Calculated properties

DFT (PBEsol) gives orthorhombic PtNiGeSi [Pmn21] a unit-cell edge length a of 3.528 Å, a b lattice parameter of 5.454 Å, a c-axis length of 5.882 Å, a crystal density of 10.40 g/cm3, a mean NN distance of 2.370 Å and a smallest interatomic separation of 2.334 Å.
r²SCAN+rVV10 gives a two-dimensional crystal of rhombohedral GeBiSbTe4 [R3m] (1L) a cleavage energy of 0.31 J m⁻².
DFT (PBEsol) gives the (110) face of cubic LuAuSn [F-43m] (9.3 Å thick) a DOS near E_F (about ±0.2 eV) of 0.443 states/eV per atom.
DFT (PBEsol) predicts that the (100) surface of Li2BaGa2 [I4/mmm] (4.9 Å film) has a mean NN distance of 2.825 Å, a slab thickness between the outermost nuclei of 3.308 Å and a smallest interatomic separation of 2.624 Å.
optB86b-vdW predicts that a two-dimensional crystal of monoclinic SnGeSe4 [P2/m] (1L) has an EA of 5.66 eV.
DFT (PBEsol) gives C1b NiMnSb a DOS near E_F (about ±0.4 eV) of 0.294 states/eV per atom, a spin polarization near the Fermi level of 64.50 % and a max. atomic spin moment m_s of 3.614 μ_B. In experiments on it, the ordered moment is 3.85 μB (for Mn, XMCD sum rules).
rev-vdW-DF2 predicts that hexagonal TaNbN2 [P-6] has a DOS near E_F (about ±0.4 eV) of 0.117 states/eV per atom.
DFT (PBE) predicts that the (001) face of tetragonal InBi [P4/nmm] (4.9 Å thick) has an electron work function of 4.39 eV.
DFT (r2SCAN) predicts that InAl2Sb3 [P1] has a unit-cell edge length a of 4.453 Å, a b lattice parameter of 7.721 Å and a c-axis length of 11.77 Å.
vdW-DF-C09 gives the (110) surface of PtCoGeSi [P4mm] (7.0 Å film) (remark: doubtful: it includes the strain energy of another functional's geometry) a surface energy per unit area of 1.25 J m⁻².
vdW-DF-C09 gives a sheet of CrOCl [Pmmn] (2 layers) a net magnetic moment μ of 1.00 Bohr magnetons per atom.
DFT (PBEsol) predicts that cubic Cs3RbF4 [Pm-3m] has a transverse sound velocity v_t of the polycrystalline aggregate of 1.574 km s⁻¹ and a Debye temperature Θ_D from the average sound velocity of 178.2 K.
revPBE gives cubic CsRbSnI6 [F-43m] (remark: doubtful: the cell and its end members may not have kept one structure) a ΔE_mix vs. Fm-3m Cs2SnI6 and Fm-3m Rb2SnI6 of 0.684 meV/atom.
LAK gives a neutral vacancy on the O sublattice in α-cristobalite SiO2 (silicon-rich, 24 atoms/cell) (remark: doubtful: it includes the strain energy of another functional's geometry) an energy of formation of 0.95 eV.
SevenNet-0 (machine-learned potential) predicts that CdMg4O5 [Cm] has a formation enthalpy of -2.31 eV/atom.
DFT (PBEsol) predicts that B2 RhAl has a DOS near E_F (about ±0.4 eV) of 0.303 states/eV per atom.
DFT (PBEsol) predicts that cristobalite-type GeO2 [P41212] (remark: doubtful: it includes the strain energy of another functional's geometry) has a formation enthalpy of -1.52 eV/atom. In experiments on GeO2 (hexagonal, P3121), the formation enthalpy is -551 kJ/mol (298 K).
DFT-LDA gives the (110) surface of CaB6 [Pm-3m] (11.7 Å film) an electron work function of 5.33 eV. In the lab, CaB6 (Pm-3m) shows a work function of 2.86 eV (thermionic emitter).
DFT (PBEsol) predicts that the (10-10) face of WZ InP (14.6 Å thick) has a VBM depth below vacuum of 5.17 eV. In experiments on InP (F-43m), the ionisation energy is 5.85 eV.
PET-MAD-S 1.6 (machine-learned potential) gives the (110) face of body-centered cubic Li (12.1 Å thick) a surface energy per unit area of 0.49 J m⁻².
HSEsol predicts that Mg2SnGeO6 [R3] has a computed E_g of 3.88 eV.
PET-OMat-S (machine-learned potential) gives the (001) surface of MnP-type IrSi [Pnma] (12.5 Å film) a surface energy per unit area of 1.93 J m⁻².
vdW-DF-cx gives the (010) surface of TlGaAlP3 [Imm2] (4.0 Å film) a VBM depth below vacuum of 5.36 eV.
PBE0@PBE predicts that the (110) surface of zinc-blende CdTe [F-43m] (7.0 Å film) has a computed E_g of 2.85 eV. Experimentally, bulk CdTe (F-43m) has a band gap of 1.45 eV (298 K).
SevenNet-l3i5 (machine-learned potential) predicts that Bi at the Te position in a sheet of Hf3S5Te (1/4 substitution) has a substitution energy E_sub of 1.81 eV.
HSE06@PBE predicts that a sheet of HfZr2S6 [C2/m] (1 layer) has a VBM depth below vacuum of 6.91 eV.
DFT (PBEsol) gives a neutral vacancy on the Al sublattice (site 2 of 4) in trigonal InGaAl4N6 [P3m1] (36-atom host supercell) (remark: doubtful: the moment doesn't fit the electron count, so bands are partly filled on this k-mesh) a net spin magnetisation per cell of 2.363 μ_B and a max. atomic spin moment m_s of 0.483 μ_B.
DFT (PBE) gives the (010) face of monoclinic MgZn3O4 [Cm] (4.9 Å thick) a mean NN distance of 1.920 Å, a slab thickness between the outermost nuclei of 3.323 Å and a smallest interatomic separation of 1.880 Å.
DFT (r2SCAN) gives hexagonal ScY2AlO6 [P-6m2] a unit-cell edge length a of 3.525 Å, a c-axis length of 11.77 Å, a crystal density of 4.536 g/cm3, a mean NN distance of 2.012 Å and a smallest interatomic separation of 1.782 Å.
DFT (PBEsol) gives Ga3AlN4 [Pm] a formation enthalpy of -0.85 eV/atom.
DFT-LDA gives a two-dimensional crystal of Janus PtSSe [P3m1] (thickness of 2 layers) (remark: doubtful) an EA of 5.58 eV.
PET-MAD-S 1.6 (machine-learned potential) predicts that a neutral vacancy on the Mo sublattice in a sheet of WMoS4 (relative to the pure elements, supercell of 36 atoms) has an energy of formation of 5.90 eV.